{"formula": "tetragonal TiNb2CN2", "sg": "I4/mmm", "xc": "DFT (PBEsol)", "elastic tensor component C33 [GPa]": 519.5, "elastic tensor component C44 [GPa]": 125.4, "orientationally averaged unscreened plasma frequency [eV]": 7.494, "basal-plane Drude plasma energy ħω_p [eV]": 8.888, "intraband plasma energy for polarisation parallel to the c axis [eV]": 3.239, "direction-averaged resistivity scaling figure of merit (ρ0λ) [10⁻¹⁶ Ω m²]": 7.216}
{"formula": "Cu3TaS4", "sg": "I-42m", "xc": "DFT (r2SCAN)", "elastic tensor component C33 [GPa]": 108.1, "elastic tensor component C44 [GPa]": 27.31, "Poisson's ratio νH in the Hill approximation": 0.376, "longitudinal wave velocity of the polycrystalline aggregate [km/s]": 4.569, "aggregate shear-wave velocity VS [km/s]": 2.036, "elastic-constant Debye temperature TD [K]": 257.8}
{"formula": "tetragonal YRu2P2", "sg": "I4/mmm", "xc": "DFT (PBEsol)", "elastic tensor component C33 [GPa]": 275.8, "elastic tensor component C44 [GPa]": 93.10, "Poisson's ratio νH in the Hill approximation": 0.251, "longitudinal wave velocity of the polycrystalline aggregate [km/s]": 6.522, "aggregate shear-wave velocity VS [km/s]": 3.761, "elastic-constant Debye temperature TD [K]": 501.3}
{"formula": "tetragonal NbRuPtTi", "sg": "P4mm", "xc": "DFT (PBEsol)", "elastic tensor component C33 [GPa]": 339.0, "elastic tensor component C44 [GPa]": 85.70, "orientationally averaged unscreened plasma frequency [eV]": 3.865, "basal-plane Drude plasma energy ħω_p [eV]": 4.458, "intraband plasma energy for polarisation parallel to the c axis [eV]": 2.254, "direction-averaged resistivity scaling figure of merit (ρ0λ) [10⁻¹⁶ Ω m²]": 18.34}
{"formula": "trigonal ZnH2O2", "sg": "P-3m1", "xc": "PBE+D3(BJ)", "elastic tensor component C33 [GPa]": 71.50, "elastic tensor component C44 [GPa]": 26.58, "Poisson's ratio νH in the Hill approximation": 0.266}
{"formula": "C40 CrSi2", "sg": "P6_222", "xc": "DFT (PBEsol)", "elastic tensor component C33 [GPa]": 439.4, "elastic tensor component C44 [GPa]": 160.2, "Poisson's ratio νH in the Hill approximation": 0.187, "longitudinal wave velocity of the polycrystalline aggregate [km/s]": 9.166, "aggregate shear-wave velocity VS [km/s]": 5.688, "elastic-constant Debye temperature TD [K]": 825.0, "experiment": "C33 = 385.2 GPa (single crystal), C44 = 149.1 GPa (single crystal), Poisson's ratio = 0.16 (single crystal), Debye temperature = 793 K (single crystal, from elastic constants, from the single-crystal elastic constants of Nakamura)"}
{"formula": "tetragonal PtS", "case": "under an applied pressure of 3 GPa", "xc": "DFT (PBEsol)", "elastic tensor component C33 [GPa]": 351.8, "elastic tensor component C44 [GPa]": 26.05, "Poisson's ratio νH in the Hill approximation": 0.408, "longitudinal wave velocity of the polycrystalline aggregate [km/s]": 4.417, "aggregate shear-wave velocity VS [km/s]": 1.738, "elastic-constant Debye temperature TD [K]": 224.2}
{"formula": "nordenskiöldine (CaB2SnO6)", "xc": "DFT (PBEsol)", "elastic tensor component C33 [GPa]": 138.2, "elastic tensor component C44 [GPa]": 51.11, "Poisson's ratio νH in the Hill approximation": 0.290, "longitudinal wave velocity of the polycrystalline aggregate [km/s]": 7.013, "aggregate shear-wave velocity VS [km/s]": 3.811, "elastic-constant Debye temperature TD [K]": 568.7}
{"formula": "rhombohedral SrHgO2", "sg": "R-3m", "xc": "DFT (PBEsol)", "elastic tensor component C33 [GPa]": 193.3, "elastic tensor component C44 [GPa]": 4.39, "Poisson's ratio νH in the Hill approximation": 0.393}
{"formula": "tetragonal Ti2HfCN2", "sg": "I4/mmm", "xc": "DFT (PBEsol)", "elastic tensor component C33 [GPa]": 647.5, "elastic tensor component C44 [GPa]": 178.1, "Poisson's ratio νH in the Hill approximation": 0.211, "longitudinal wave velocity of the polycrystalline aggregate [km/s]": 8.016, "aggregate shear-wave velocity VS [km/s]": 4.850, "elastic-constant Debye temperature TD [K]": 732.2}
{"formula": "trigonal BeH2", "sg": "P3_121", "xc": "DFT (PBEsol)", "elastic tensor component C33 [GPa]": 89.46, "elastic tensor component C44 [GPa]": 36.71, "longitudinal wave velocity of the polycrystalline aggregate [km/s]": 8.780, "aggregate shear-wave velocity VS [km/s]": 5.507, "elastic-constant Debye temperature TD [K]": 933.0}
{"formula": "tetragonal B2NP", "sg": "P-4m2", "case": "[001] axis strained uniaxially by +3%", "xc": "DFT (PBEsol)", "elastic tensor component C33 [GPa]": 498.4, "elastic tensor component C44 [GPa]": 231.8, "energy difference ΔE with respect to the unstrained lattice [meV/atom]": 10.86, "uniaxial stress σ (positive in tension) [GPa]": 13.67, "Poisson's ratio νH in the Hill approximation": 0.135, "longitudinal wave velocity of the polycrystalline aggregate [km/s]": 12.48}
{"formula": "tetragonal Al3NAs2", "sg": "I-4m2", "xc": "DFT (PBEsol)", "elastic tensor component C33 [GPa]": 109.6, "elastic tensor component C44 [GPa]": 52.88, "Poisson's ratio νH in the Hill approximation": 0.289, "theoretical Vickers hardness (Hv, empirical model) [GPa]": 7.026, "longitudinal wave velocity of the polycrystalline aggregate [km/s]": 6.404, "aggregate shear-wave velocity VS [km/s]": 3.486}
{"formula": "wurtzite BeO", "sg": "P6_3mc", "case": "ε_biax = -1.5% in the (0001) plane", "xc": "DFT (PBEsol)", "elastic tensor component C33 [GPa]": 507.7, "elastic tensor component C44 [GPa]": 134.8, "energy difference ΔE with respect to the unstrained lattice [meV/atom]": 5.751, "average in-plane stress (tensile positive) [GPa]": -8.503, "Poisson's ratio νH in the Hill approximation": 0.228, "longitudinal wave velocity of the polycrystalline aggregate [km/s]": 12.08, "experiment": "unstrained BeO (bromellite, P63mc): C33 = 494 GPa (298 K), C44 = 153 GPa; unstrained BeO (hexagonal, P63mc): Poisson's ratio = 0.26 (ceramic, 99.5% pure); unstrained BeO (wurtzite, P63mc): longitudinal speed of sound = 12.391 km/s (298 K, Hill average from single-crystal constants, ultrasonic pulse)"}
{"formula": "hexagonal Y3ScB8", "sg": "P6/mmm", "xc": "DFT (PBEsol)", "elastic tensor component C33 [GPa]": 349.9, "elastic tensor component C44 [GPa]": 171.8, "highest Γ-point phonon frequency of the simulation cell [cm⁻¹]": 721.0, "enthalpy of mixing ΔH_mix from the P6/mmm end members YB2 and ScB2 [meV/atom]": 19.41, "Poisson's ratio νH in the Hill approximation": 0.144, "longitudinal wave velocity of the polycrystalline aggregate [km/s]": 9.064}
{"formula": "scheelite-type NaO4I", "xc": "DFT (PBEsol)", "elastic tensor component C33 [GPa]": 49.62, "elastic tensor component C44 [GPa]": 13.95, "Poisson's ratio νH in the Hill approximation": 0.281, "longitudinal wave velocity of the polycrystalline aggregate [km/s]": 3.497, "aggregate shear-wave velocity VS [km/s]": 1.930, "elastic-constant Debye temperature TD [K]": 265.4}
{"formula": "hcp Sc", "sg": "P6_3/mmc", "xc": "DFT (PBE)", "elastic tensor component C33 [GPa]": 99.58, "elastic tensor component C44 [GPa]": 27.96, "Poisson's ratio νH in the Hill approximation": 0.269, "longitudinal wave velocity of the polycrystalline aggregate [km/s]": 5.635, "aggregate shear-wave velocity VS [km/s]": 3.168, "elastic-constant Debye temperature TD [K]": 360.2, "experiment": "C33 = 106.9 GPa (α, hcp, 300 K), C44 = 27.5 GPa (single crystal, 300 K), Poisson's ratio = 0.279 (hcp, α, 298 K), longitudinal speed of sound = 5.57 km/s (polycrystal, transducer transit time), transverse speed of sound = 3.07 km/s, Debye temperature = 359 K (low temperature)"}
{"formula": "ScInAlN3", "sg": "P3m1", "xc": "DFT (LDA)", "elastic tensor component C33 [GPa]": 460.1, "elastic tensor component C44 [GPa]": 119.6, "Poisson's ratio νH in the Hill approximation": 0.252, "longitudinal wave velocity of the polycrystalline aggregate [km/s]": 8.206, "aggregate shear-wave velocity VS [km/s]": 4.725, "elastic-constant Debye temperature TD [K]": 714.2}
{"formula": "ScAg4", "sg": "I4/m", "xc": "DFT (PBEsol)", "elastic tensor component C33 [GPa]": 142.9, "elastic tensor component C44 [GPa]": 69.83, "Poisson's ratio νH in the Hill approximation": 0.327, "longitudinal wave velocity of the polycrystalline aggregate [km/s]": 4.313, "aggregate shear-wave velocity VS [km/s]": 2.187, "elastic-constant Debye temperature TD [K]": 282.9}
{"formula": "tetragonal TaTiWC3", "sg": "I4mm", "xc": "DFT (PBEsol)", "elastic tensor component C33 [GPa]": 701.2, "elastic tensor component C44 [GPa]": 172.8, "Poisson's ratio νH in the Hill approximation": 0.231, "longitudinal wave velocity of the polycrystalline aggregate [km/s]": 7.207, "aggregate shear-wave velocity VS [km/s]": 4.262, "elastic-constant Debye temperature TD [K]": 644.1}
{"formula": "rhombohedral AlBN2", "sg": "R3m", "xc": "DFT (PBEsol)", "elastic tensor component C33 [GPa]": 684.4, "elastic tensor component C44 [GPa]": 116.2, "Poisson's ratio νH in the Hill approximation": 0.263, "theoretical Vickers hardness (Hv, empirical model) [GPa]": 21.77, "longitudinal wave velocity of the polycrystalline aggregate [km/s]": 11.57, "aggregate shear-wave velocity VS [km/s]": 6.566}
{"formula": "rhombohedral ordered HgS0.5Te0.5", "sg": "R3m", "xc": "DFT (PBEsol)", "elastic tensor component C33 [GPa]": 80.61, "elastic tensor component C44 [GPa]": 11.21, "Poisson's ratio νH in the Hill approximation": 0.374, "longitudinal wave velocity of the polycrystalline aggregate [km/s]": 2.906, "aggregate shear-wave velocity VS [km/s]": 1.305, "elastic-constant Debye temperature TD [K]": 141.1}
{"formula": "tetragonal ordered Mg0.5Zn0.5Te", "sg": "P-4m2", "xc": "DFT (PBEsol)", "elastic tensor component C33 [GPa]": 60.23, "elastic tensor component C44 [GPa]": 20.25, "Poisson's ratio νH in the Hill approximation": 0.335, "longitudinal wave velocity of the polycrystalline aggregate [km/s]": 3.716, "aggregate shear-wave velocity VS [km/s]": 1.853, "elastic-constant Debye temperature TD [K]": 198.0}
{"formula": "trigonal GaBP2", "sg": "P3m1", "xc": "DFT (PBEsol)", "elastic tensor component C33 [GPa]": 310.4, "elastic tensor component C44 [GPa]": 66.44, "Poisson's ratio νH in the Hill approximation": 0.206, "theoretical Vickers hardness (Hv, empirical model) [GPa]": 12.35, "longitudinal wave velocity of the polycrystalline aggregate [km/s]": 7.620, "aggregate shear-wave velocity VS [km/s]": 4.638}